Simulation summary

Compound; Symmetry; System; Method; Remark; Result; observed
In2Al4PSb5; P3m1, no. 156; -; r2SCAN meta-GGA; -; "D_calc 4.551 g cm⁻³; mean nearest-neighbour distance 2.654 angstrom; unit-cell parameter a 4.360 angstrom; unit cell dimension c 21.66 angstrom; average distance from the Al site to its 4 nearest neighbors 2.658 angstrom"; -
ScHfIrCo; F-43m, no. 216; -1% biaxial strain in the (110) plane; DFT (PBEsol); -; "D_calc 12.52 g cm⁻³; mean nearest-neighbour distance 2.715 angstrom; minimum distance from Co to its nearest neighbors 2.713 angstrom; first-shell Co bond distance (max.) 2.755 angstrom; ε_⊥ (normal to the (110) plane) 0.964 %"; -
Ba2OHI; P1, no. 1; -; r2SCAN meta-GGA; -; "D_calc 4.715 g cm⁻³; mean nearest-neighbour distance 2.755 angstrom"; -
UAgP2; I4/mmm, no. 139; -; DFT (PBEsol); -; "D_calc 9.796 g cm⁻³; mean nearest-neighbour distance 2.704 angstrom; unit-cell parameter a 3.832 angstrom; unit cell dimension c 18.83 angstrom; average distance from the Ag site to its 8 nearest neighbors 2.701 angstrom"; -
FrK2Hg3Sb2; R-3m; -; r2SCAN meta-GGA; -; "D_calc 6.809 g cm⁻³; mean nearest-neighbour distance 3.289 angstrom; unit-cell parameter a 6.337 angstrom; unit cell dimension c 24.12 angstrom; average distance from the Hg site to its 2 nearest neighbors 3.029 angstrom"; -
C5H4N2O3S2; P-1, no. 2; at 0.5 GPa; r²SCAN+D3(BJ); -; "D_calc 2.018 g cm⁻³; mean nearest-neighbour distance 1.232 angstrom; minimum distance from S to its nearest neighbors 1.732 angstrom; first-shell S bond distance (max.) 1.757 angstrom; dilatation ΔV/V -2.599 %"; -
K2Hg2STeSe; Cm, no. 8; -; DFT (PBEsol); -; "D_calc 5.441 g cm⁻³; mean nearest-neighbour distance 2.744 angstrom; b lattice parameter 4.444 angstrom; unit cell dimension c 8.189 angstrom; conventional-cell β 123.6 °; average distance from the Hg site to its 4 nearest neighbors 2.738 angstrom"; -
Ga4Al3InAs6Bi2; Cm, no. 8; -; HSE06 hybrid DFT; -; "D_calc 5.415 g cm⁻³; mean nearest-neighbour distance 2.524 angstrom; unit-cell parameter a 14.44 angstrom; b lattice parameter 8.349 angstrom; unit cell dimension c 8.346 angstrom; conventional-cell β 125.1 °"; -
monoclinic CaC2-III; -; -; DFT (PBEsol); -; "D_calc 2.260 g cm⁻³; mean nearest-neighbour distance 1.686 angstrom; unit-cell parameter a 7.077 angstrom; b lattice parameter 3.781 angstrom; unit cell dimension c 7.357 angstrom; conventional-cell β 106.9 °"; density = 2.17 g/cm³ (III, X-ray density), a = 7.226, b = 3.853, c = 7.376 Å (X-ray powder diffraction refinement, on the paper's own axes)
CsLiO8BrCl; R3m; -; HSE06 hybrid DFT; -; "D_calc 3.191 g cm⁻³; mean nearest-neighbour distance 1.689 angstrom; unit-cell parameter a 5.648 angstrom; unit cell dimension c 21.65 angstrom; average distance from the Li site to its 6 nearest neighbors 2.589 angstrom"; -
NbCr3C4; Pm-3m; -1% biaxial strain in the (001) plane; DFT (PBEsol); -; "D_calc 6.863 g cm⁻³; mean nearest-neighbour distance 2.071 angstrom; minimum distance from Cr to its nearest neighbors 2.071 angstrom; first-shell Cr bond distance (max.) 2.095 angstrom; ε_⊥ (normal to the (001) plane) 0.164 %"; -
Fe5Cd; Cmmm; -; DFT (PBEsol); -; "D_calc 8.748 g cm⁻³; mean nearest-neighbour distance 2.439 angstrom; unit-cell parameter a 4.130 angstrom; b lattice parameter 12.15 angstrom; unit cell dimension c 2.964 angstrom; average distance from the Cd site to its 14 nearest neighbors 2.725 angstrom"; -
Ti4AuAsC2; P-6m2, no. 187; -; r2SCAN meta-GGA; -; "D_calc 7.435 g cm⁻³; mean nearest-neighbour distance 2.291 angstrom; unit-cell parameter a 3.137 angstrom; unit cell dimension c 12.77 angstrom; average distance from the C site to its 6 nearest neighbors 2.145 angstrom"; -
MnBr2Cl; Ama2, no. 40; -; r²SCAN+rVV10; -; "D_calc 3.986 g cm⁻³; mean nearest-neighbour distance 2.462 angstrom; unit-cell parameter a 6.097 angstrom; b lattice parameter 6.323 angstrom; unit cell dimension c 10.81 angstrom; average distance from the Mn site to its 6 nearest neighbors 2.487 angstrom"; -
MnRhPd6; P4/mmm, no. 123; -; DFT (PBEsol); doubtful; "D_calc 11.50 g cm⁻³; mean nearest-neighbour distance 2.721 angstrom; unit-cell parameter a 5.452 angstrom; unit cell dimension c 3.870 angstrom; average distance from the Mn site to its 12 nearest neighbors 2.726 angstrom"; -
P2AsSe2; C2/m, no. 12; -; r²SCAN+D3(BJ); -; "D_calc 4.500 g cm⁻³; mean nearest-neighbour distance 2.293 angstrom; unit-cell parameter a 10.66 angstrom; b lattice parameter 3.608 angstrom; unit cell dimension c 12.39 angstrom; conventional-cell β 114.1 °"; -